| Compound | Symmetry | System | Method | Remark | Result | expt. |
|---|---|---|---|---|---|---|
| Hf2S3Se | P3m1, trigonal | - | MACE-MPA-0+D3(BJ) (machine-learned potential) | without LO-TO splitting | top optical phonon 327 cm-1 | - |
| GeSi5N8 | R-3m | -3% biaxial strain in the (0001) plane | RPBE | - | theoretical band gap 2.69 eV | - |
| TaScCa2O6 | I4/m, tetragonal | - | PBE | - | energy of formation -3.18 eV/atom | - |
| GaInSe2 | R3m, rhombohedral | under biaxial strain of +3% in the (0001) plane | PBE+D3(BJ) | - | volume 27.7 Å³/atom | - |
| RuSi2 | Fm-3m | on the lattice of CoSi2 | optB88-vdW | without LO-TO splitting | top optical phonon 370 cm-1 | - |
| Sn9Si3O16 | C222, orthorhombic | under biaxial strain of +1.5% in the (001) plane | PBEsol | - | volume 14.6 Å³/atom | - |
| In3BN4 | P3m1 | - | GFN1-xTB (tight binding) | without LO-TO splitting | top optical phonon 1010 cm-1 | - |
| NaTlCl3 | Fm-3m | - | PBEsol | - | theoretical smallest direct gap 1.225 eV | - |
| Mn3SnLi2O8 | Cc, monoclinic | - | PBE+U | - | theoretical gap between filled and empty bands at the mesh's k-points, which can be wider than the band gap (0 if under 0.1 eV) 1.18 eV | - |
| PtTe2 | - | nanosheet | PBE | - | ionization energy 4.80 eV | - |
| Cu2Au | P-3m1, trigonal | -1% strain applied along the [0001] axis | PW91+SOC | - | density of states within about 0.2 eV of the Fermi level 0.288 states/eV per atom; mean Fermi velocity 10.46 10⁵ m/s | - |
| NiAs-type PtSb | P63/mmc, hexagonal | - | PET-OMAD-S (machine-learned potential) | - | volume 20.6 Å³/atom | volume 20.10 Å³/atom (diffraction) |
| Cu3Ga | Pm-3m, cubic | - | LDA | - | density of states within about 0.2 eV of the Fermi level 0.272 states/eV per atom; mean Fermi velocity 11.36 10⁵ m/s | - |
| OsPBi | Pmn21, orthorhombic | - | PBEsol | - | theoretical band gap 0.00 eV | - |
| CsF | - | sheet, on the lattice of TlF | PBEsol | - | mean electron mass 0.93 m_e | - |
| SnTiBa2O6 | P4/mmm, tetragonal | +3% strain applied along the [001] axis | rev-vdW-DF2 | - | theoretical smallest direct gap 2.437 eV | - |
| NbAlPb2O6 | P4/mmm, tetragonal | - | MACE-MPA-0 (machine-learned potential) | without LO-TO splitting | top optical phonon 655 cm-1 | - |
| TiTa5C6 | Cmmm, orthorhombic | - | RPBE | doubtful | density of states within about 0.4 eV of the Fermi level 0.311 states/eV per atom | - |
| Co6TiGe6 | P6/mmm, hexagonal | under biaxial strain of +1% in the (11-20) plane | PBEsol | - | lattice constant a 4.991 Å; lattice constant c 7.717 Å; density 8.421 g/cm³; mean distance to the nearest neighbour 2.435 Å; shortest distance from Ge to its first shell of neighbours 2.394 Å; longest distance from Ge to its first shell of neighbours 2.579 Å | - |
| layered CoLiO2 | R-3m, rhombohedral | under biaxial strain of -1.5% in the (11-20) plane | BLYP | without LO-TO splitting | top optical phonon 568 cm-1 | unstrained CoLiO2 (R-3m): highest zone-centre phonon 594 cm⁻¹ (powder, Raman mapping) |
| Hf2SSe3 | P3m1 | - | PET-OMat-S+D3(BJ) (machine-learned potential) | - | bulk modulus 40 GPa | - |
| MgSnSeTe | R3m, rhombohedral | - | PET-OMAD-S (machine-learned potential) | - | lowest optical phonon at the zone centre (negative if imaginary) 74.78 cm⁻¹ | - |
| VLiS2 | P-3m1, trigonal | - | LDA | - | density of states within about 0.2 eV of the Fermi level 0.420 states/eV per atom; mean Fermi velocity 3.040 10⁵ m/s | - |
| PdTi2TaSi4 | Pmmm, orthorhombic | - | MS2 | - | density of states within about 0.2 eV of the Fermi level 0.685 states/eV per atom | - |
| TlI | - | nanosheet, biaxially strained in plane by +1% | HSE06@PBE | - | theoretical smallest direct gap 3.388 eV | - |
| CdMg4S5 | R3m | - | PBEsol | - | mean electron mass 0.24 m_e | - |
| Ag4In2Cl5Br | P3m1, trigonal | - | PBE | - | hole mass (harmonic mean over directions) 1.087 m_e | - |
| antiperovskite ZnFe3C | - | - | PBEsol | - | density of states within about 0.2 eV of the Fermi level 0.689 states/eV per atom; spin polarisation near the Fermi level -71.70 %; largest spin moment on one atom 1.428 μB | - |
| AlIn2AsSb2 | Imm2, orthorhombic | - | PET-OMAD-S (machine-learned potential) | - | volume 30.3 Å³/atom | - |
| cubic perovskite TiPbO3 | - | - | PBE | - | volume 12.5 Å³/atom | TiPbO3 (P4mm): volume 12.62 Å³/atom (298 K, diffraction) |
| AlGaIn2S6 | P-6m2, hexagonal | - | PBE | doubtful: it includes the strain energy of another functional's geometry | energy of formation -0.70 eV/atom | - |
| β-Si3N4 | - | pressurized to 5 GPa | HSE06@PBE | - | theoretical smallest direct gap 6.128 eV | Si3N4 (Fd-3m) at ambient pressure: band gap 5.05 eV |